## Mn2NbW (space group No. 123), ordered P4/mmm structure with 67% unlike-atom pairs
EV93 results
DOS within ~0.4 eV of EF: 1.074 states/eV per atom

## C8H10N2O6 (space group No. 1), [100] axis strained uniaxially by -1.2%
rVV10 results
elastic strain energy: -0.053 meV atom⁻¹
σ (uniaxial, tension positive): -0.222 GPa

## BaCaO6Ti2 (space group No. 25), (100)-plane biaxial strain: -2.4%
DFT-r2SCAN results
elastic strain energy: 11.44 meV atom⁻¹
mean in-plane normal stress in the tension-positive convention: -6.800 GPa

## C2Mo2V (space group No. 166)
LDA (VWN) results
calculated band gap: 0.0 eV

## NaNbO6SrTi (space group No. 216)
BEEF-vdW results
cell volume per atom: 12 Å³ per atom

## Au7Ni2 (space group No. 162), under uniaxial strain of -1.5% in the [1-100] direction, other dimensions fixed
HSEsol+SOC results
calculated band gap: 0.0 eV

## RuSi2Zr6 (space group No. 189)
OFR2 results
DOS within ~0.2 eV of EF: 1.086 states/eV per atom

## CsCl-type yttrium antimonide
DFT (LDA) results
remark: doubtful
Fermi-surface average of vF: 3.407 10⁵ m/s

## Cl4CsIn2Tl (space group No. 10)
DFT-PBEsol results
shear modulus (VRH average): 6.54 GPa
E_VRH: 17.78 GPa
isotropic Poisson ratio (VRH): 0.359
longitudinal wave velocity of the polycrystalline aggregate: 2.607 km s⁻¹
polycrystalline shear wave velocity: 1.221 km s⁻¹

## B3In3N4P2 (space group No. 156), with the lattice vectors of Ga3B3N4P2
r²SCAN+rVV10 results
avg. NN distance rNN: 1.753 Å
average first-shell bond length around the In site: 2.043 Å

## α-tellurium dioxide, [001] axis strained uniaxially by -2%
DFT (LDA) results
cell volume per atom: 14 Å³ per atom
observed: unstrained TeO2 (P41212): volume 14.70 Å³/atom (diffraction)

## Ba3GaIn2Mg3 (space group No. 189), (11-20)-plane biaxial strain: +3%
DFT-r2SCAN results
strain along the (11-20) plane normal: -2.769 %

## CaMnAlIn2 (space group P4/mmm), on the lattice of BaMnAlIn2
DFT-HSE06 results
spin polarization near EF: 11.91 %

## Ge4MoW (space group No. 65), external pressure of 12 GPa
DFT-HSE06 results
calculated band gap: 0.0 eV

## Al4AsGa2Sb5 (space group No. 25)
DFT-PBEsol results
K0: 55 GPa

## HfSSe2TeZr (space group No. 6), (100)-plane biaxial strain: -2.25%
r²SCAN+rVV10 results
DOS within ~0.2 eV of EF: 0.102 states/eV per atom

## CaCu2O3 (space group No. 59)
optB88-vdW results
DOS within ~0.4 eV of EF: 0.299 states/eV per atom

## IrNi5 (space group No. 12)
optB88-vdW results
magnetic moment: 0.4 Bohr magnetons per atom

## AgCu2Pd (space group No. 123)
DFT-PBEsol results
Debye temperature from elastic constants: 308.7 K

## CdCs4MgSn2 (space group No. 12)
DFT-r2SCAN results
shear modulus (VRH average): 4.99 GPa
E_VRH: 13.13 GPa
isotropic Poisson ratio (VRH): 0.314
longitudinal wave velocity of the polycrystalline aggregate: 2.153 km s⁻¹
polycrystalline shear wave velocity: 1.121 km s⁻¹

## F2I2Rb2Sr (space group No. 139)
SevenNet-0 (machine-learned potential) results
remark: without LO-TO splitting
top zone-centre optical mode: 250 cm⁻¹

## AsNi2Pd2Sb (space group No. 99)
SevenNet-l3i5 (machine-learned potential) results
formation energy: -0.4 eV/atom

## IrMoO6Ru (space group No. 156)
DFT-r2SCAN results
formation energy: -1.2 eV/atom

## Co4CuMnSn2 (space group No. 123), (001)-plane biaxial strain: +0.75%
DFT-r2SCAN results
remark: doubtful: it relaxed to a cell whose proportions differ from the given one's by over 8%
DOS within ~0.4 eV of EF: 0.626 states/eV per atom
spin polarization near EF: -29.82 %
maximum site-projected spin moment: 3.548 μ_B
elastic strain energy: 0.688 meV atom⁻¹
mean in-plane normal stress in the tension-positive convention: 1.178 GPa